Simulation summary

compound, symmetry, system, experiment, method, theoretical E_gap [eV]
ordered YAs₀.₇₅P₀.₂₅, Pm3̄m, on the lattice of Pu4As3P, -, hybrid DFT (HSE06), 0.0
mercurous fluoride, I4/mmm, -, -, HSEsol, 2.4
PtTa₂Te₆, C2/m, -, -, OFR2, 0.0
LaBiO4, C2/c, -0.5% uniaxial strain along [010], -, hybrid DFT (HSE06), 2.6
Pt2Fe5Pd3, P2/m, on the lattice of Mn2Fe5Pd3, -, optB86b-vdW, 0.0
AuCdS₂Tl, P2/c, -, -, evGW@r²SCAN, 1.4
Ba4Ge2N4Br2ICl, P1, -, -, hybrid DFT (HSE06), 3.9
CoAl2Si2, C2/m, -, -, DFT-LDA, 0.0
ScCuS2, R-3m, -, "ScCuS2 (P3m1): band gap 2.05 eV (powder, diffuse reflection spectroscopy)", B1WC, 2.3
BaBiPt₂Sb, P2₁/m, -, -, N12, 0.0
CsKP₂Zn₂, P3̄m1, -, -, DFT (r2SCAN), 0.9
Au₄Bi₄Cu, I4̄2m, at 6 GPa, -, r²SCAN+D3(BJ)+SOC, 0.0
Al₂Au₄GaInS₈, Amm2, -, -, M06-HF, 6.4
GaHgSe₂, I4/mcm, -, -, hybrid DFT (HSE06), 0.0
CeLi₂Zn₃, P6/mmm, -, -, DFT-LDA, 0.0
Sn2CdO2I2, C2/m, on the lattice of Pb2CdO2I2, -, hybrid DFT (HSE06), 2.3